DFT results

According to PBEsol, Pt₇Cu₂ [P3̄1m, trigonal] has a density of states within about 0.4 eV of the Fermi energy of 1.130 states/eV per atom, a polycrystalline shear modulus in the Voigt-Reuss-Hill approximation of 87.07 GPa, a Young's modulus (Voigt–Reuss–Hill average) of 235.2 GPa, an elastic tensor component C11 of 420.4 GPa, an elastic tensor component C12 of 199.1 GPa and an elastic tensor component C13 of 182.0 GPa.

According to LDA, a (010)-oriented AgIn₅ surface [Cmmm, orthorhombic] (thickness t = 13.1 Å) (remark: doubtful) has a density of states within about 0.2 eV of the Fermi energy of 0.391 states/eV per atom.

At the r2SCAN+D3(BJ) level, a (101̄0)-oriented SrMg₂Ag₂Sn₂ surface [R3̄m, rhombohedral] (thickness t = 6.8 Å) shows a work function Φ of 3.86 eV.

According to HSE06, the Zr_{Ba} defect (6-fold site) in palmierite-type Ba₃V₂O₈ (doped with 16.7% zirconium) (remark: doubtful: two programs disagree under PBEsol) has a largest single-site spin moment (m_max) of 1.558 μ_B.

According to PBEsol, the Mn_{Co} defect in K₂AuCoO₄ [Pm, monoclinic] (substituted fraction x = 1/4) has a total spin magnetic moment of the cell of 10 μ_B and a largest single-site spin moment (m_max) of 3.127 μ_B.

According to HSE06+D3, Sn₃PtS₈ [P3̄m1, trigonal] has a CBM effective mass of 1.04 m_0.

At the AM05 level, Se substituting for As in Al4PAsSb2 [Pmm2] (1 in 4) shows a theoretical largest spacing between adjacent energy levels near the Fermi level of 0.594 eV and a theoretical occupied-unoccupied gap of 0.000 eV.

At the r2SCAN+rVV10 level, Mn2Ta2O7 [C2/m] (remark: not the ground state) shows a largest single-site spin moment (m_max) of 4.298 μ_B.

According to PBEsol, a (101)-oriented Ti₅Ru₄Zn surface [P4/mmm, tetragonal] (thickness t = 9.0 Å) has a density of states within about 0.2 eV of the Fermi energy of 0.674 states/eV per atom.

According to MACE-MPA-0 (machine-learned potential), ZnHgBa4Cu2O8 [I4/mmm] has a polycrystalline shear modulus in the Voigt-Reuss-Hill approximation of 24.31 GPa, a Young's modulus (Voigt–Reuss–Hill average) of 64.45 GPa, a highest Γ-point phonon frequency of the simulation cell of 726.3 1/cm, a ΔH_mix relative to HgBa₂CuO₄ (P4/mmm) and ZnBa₂CuO₄ (P4/mmm) of -1.418 meV/atom, an isotropic Poisson ratio (VRH) of 0.326 and a longitudinal wave velocity of the polycrystalline aggregate of 3.956 km s⁻¹.

At the PBEsol level, a (010)-oriented La₃In₂Ga₂ surface [C2/m, monoclinic] (thickness t = 6.2 Å) shows a work function Φ of 3.32 eV.

At the PBEsol level, LiCo₂IO₆ [R3, rhombohedral] shows a unit cell dimension a of 5.133 angstrom, a lattice parameter c of 12.71 angstrom, a crystallographic density D_x of 5.974 g cm⁻³, a mean NN distance of 1.933 angstrom and a mean interatomic distance between cobalt and its 6 nearest neighbouring atoms of 1.912 angstrom.

At the r2SCAN level, ordered InP₀.₅As₀.₅ [Pca2₁, orthorhombic] shows a unit cell dimension a of 7.347 angstrom, a b of 7.355 angstrom, a lattice parameter c of 7.339 angstrom, a crystallographic density D_x of 5.619 g cm⁻³, a mean NN distance of 2.572 angstrom and a minimum nearest-neighbour distance of 2.538 angstrom.

At the SevenNet-l3i5+D3(BJ) (machine-learned potential) level, WMoSe3Te [P-3m1] shows an enthalpy of formation of -0.50 eV atom⁻¹.

At the r2SCAN+rVV10 level, the Mn_{V} defect (site 1 of 4) in HfNbV₂C₄ [R3m, rhombohedral] (doped with 25% manganese) (remark: doubtful) shows a total spin magnetic moment of the cell of 2.055 μ_B.

At the HISS level, a (001)-oriented Sc₃Mo₄ surface [I4/mmm, tetragonal] (thickness t = 12.6 Å) shows a density of states within about 0.2 eV of the Fermi energy of 0.620 states/eV per atom.

According to PBEsol, a (110)-oriented TiMnIrGe surface [F4̄3m, cubic] (thickness t = 10.5 Å) has a surface energy per unit area of 2.17 J/m^2.

According to HSE12, the (100) surface of ScSeS [P-1] (7.4 Å film) has an ionisation energy of 5.12 eV.

According to TM, V substituting for Fe in Fe [Fm-3m] (1 in 27) (remark: doubtful) has a density of states within about 0.4 eV of the Fermi energy of 1.238 states/eV per atom, a spin polarization near E_F of 14.78 % and a largest single-site spin moment (m_max) of 1.314 μ_B.

According to r2SCAN+SOC, the Ru_{Ir}× defect in SrRuIrGa₂ [I4̄m2, tetragonal] (25-atom host supercell, chemical potentials taken from the elemental phases) (remark: doubtful: it includes the strain energy of another functional's geometry) has an E_f of 1.07 eV.

At the DD-RSH-CAM level, Ni substituting for Cu in 3R beta-CuCNS [R3m] (1 in 8) (remark: doubtful) shows a theoretical largest spacing between adjacent energy levels near the Fermi level of 2.749 eV. Experiment gives undoped CuCNS (beta, hexagonal (rhombohedral), R3m) a band gap of 3.6 eV (powder, UV-visible absorption).

At the MACE-MPA-0 (machine-learned potential) level, MgCdZn₄O₆ [Cmmm, orthorhombic] shows a bulk elastic modulus of 156 GPa.

At the HSE06 level, RbSrCl3 [Pnma] shows an average volume per atom of 34.1 A^3/atom.

According to LDA, HfV₃N₄ [Pm3̄m, cubic] (remark: doubtful: it includes the strain energy of another functional's geometry) has a ΔH_mix relative to HfN (Fm3̄m) and VN (Fm3̄m) of 83.27 meV/atom.